DFT results

| formula | space group | functional | remark | result | expt. |
|---|---|---|---|---|---|
| filled skutterudite CeOs₄P₁₂ | - | revPBE | - | lattice parameter a 8.145 Å | a = 8.063 Å (X-ray diffraction) |
| Cr₂N | P3̄1m | PBE+U | - | lattice parameter a 5.148 Å; c-axis lattice parameter 4.789 Å | a = 4.796, c = 4.47 Å (hexagonal) |
| monoclinic KLuW₂O₈ | - | r2SCAN0 | - | lattice parameter a 10.571 Å; cell parameter along the b axis 10.215 Å; c-axis lattice parameter 7.447 Å; beta 130.80 ° | a = 10.576, b = 10.214, c = 7.487 Å (single crystal, single-crystal X-ray diffraction, on the paper's own axes) |
| Rh2VSn | I4/mmm | r2SCANh | - | lattice parameter a 4.174 Å; c-axis lattice parameter 6.982 Å | a = 4.062, c = 7.291 Å (tetragonally distorted Heusler) |
| DyVO4 | I41/amd | LDA | - | lattice parameter a 7.033 Å; c-axis lattice parameter 6.173 Å | a = 7.143, c = 6.313 Å (zircon) |
| Cs₂CrO₄ | Pnma | r2SCAN | - | lattice parameter a 8.452 Å; cell parameter along the b axis 6.295 Å; c-axis lattice parameter 11.216 Å | a = 8.363, b = 6.226, c = 11.135 Å (diffraction, on the paper's own axes) |
| B20 CrSi | - | r2SCAN | - | lattice parameter a 4.622 Å | a = 4.629 Å (B20 (FeSi type), X-ray diffraction) |
| PrPt2 | Fd-3m | optB86b-vdW | - | lattice parameter a 7.779 Å | a = 7.709 Å |
| K3GdF6 | P21/c | r2SCAN+D3 | - | lattice parameter a 6.299 Å; cell parameter along the b axis 6.589 Å; c-axis lattice parameter 10.754 Å; beta 123.88 ° | a = 6.376, b = 6.592 Å (single crystal, single-crystal X-ray diffraction, on the paper's own axes) |
| Li₂EuGeS₄ | I4̄2m | r2SCANh | - | lattice parameter a 6.537 Å; c-axis lattice parameter 7.719 Å | a = 6.545, c = 7.696 Å (tetragonal, 173 K) |
| 1:2 ordered perovskite Ba₃MgNb₂O₉ | - | HSE06 | - | lattice parameter a 5.770 Å; c-axis lattice parameter 7.083 Å | a = 5.8, c = 7.09 Å (powder X-ray diffraction) |
| D022 TaPd₃ | I4/mmm | r2SCAN | - | lattice parameter a 3.894 Å; c-axis lattice parameter 8.007 Å | a = 3.88, c = 7.978 Å (D022) |
| B33 ZrNi | - | r2SCAN0 | - | lattice parameter a 3.197 Å; cell parameter along the b axis 10.074 Å; c-axis lattice parameter 4.053 Å | a = 3.268, c = 4.101 Å (on the paper's own axes) |
| Pd₂Ga | Pnma | MS2 | - | lattice parameter a 5.471 Å; cell parameter along the b axis 4.043 Å; c-axis lattice parameter 7.773 Å | a = 5.483, b = 4.056, c = 7.786 Å (295 K, diffraction, on the paper's own axes) |
| Pt₂Al₃ | P3̄m1 | r2SCAN+D4 | - | lattice parameter a 4.199 Å; c-axis lattice parameter 5.176 Å | a = 4.209 Å (hexagonal) |
| WOF₄ | P1̄ | HSE06 | it relaxed far from the starting structure | lattice parameter a 5.777 Å; cell parameter along the b axis 9.378 Å; c-axis lattice parameter 9.413 Å; unit cell angle ∠(b, c) 110.51 °; beta 91.88 °; angle between the a and b axes 91.93 ° | - |
| L12 YPd3 | Pm-3m | r2SCAN | - | lattice parameter a 4.098 Å | a = 4.076 Å (ordered Cu3Au type) |
| Ba2GaSe4 | P21/c | LDA | - | lattice parameter a 12.976 Å; cell parameter along the b axis 6.326 Å; c-axis lattice parameter 20.104 Å; beta 104.37 ° | a = 13.239, b = 6.431, c = 20.643 Å (single crystal, single-crystal X-ray diffraction, on the paper's own axes) |
| Gd(NO₃)(OH)₂ | P2₁ | optB86b-vdW | - | lattice parameter a 6.300 Å; cell parameter along the b axis 3.721 Å; c-axis lattice parameter 7.723 Å; beta 96.56 ° | - |
| Pb5Ge3O11 | P3 | BEEF-vdW | - | lattice parameter a 10.512 Å; c-axis lattice parameter 11.006 Å | a = 10.229, c = 10.663 Å (298 K, diffraction) |
| double perovskite Ba₂NiWO₆ | - | r2SCAN+D4 | - | lattice parameter a 8.052 Å | a = 8.075 Å (polycrystal, powder X-ray diffraction) |
| Na₂B₈O₁₃ | P2₁/c | B3LYP | - | lattice parameter a 8.652 Å; cell parameter along the b axis 18.042 Å; c-axis lattice parameter 6.617 Å; beta 93.99 ° | - |
| monoclinic GaTe | C2/m | r2SCAN0 | - | lattice parameter a 18.273 Å; cell parameter along the b axis 4.076 Å; c-axis lattice parameter 10.816 Å; beta 107.88 ° | a = 17.404, b = 4.077, c = 10.456 Å (on the paper's own axes) |
| perovskite LaRhO₃ | - | HSE06 | - | lattice parameter a 5.710 Å; cell parameter along the b axis 7.865 Å; c-axis lattice parameter 5.493 Å | a = 3.94 Å (perovskite type, on the paper's own axes) |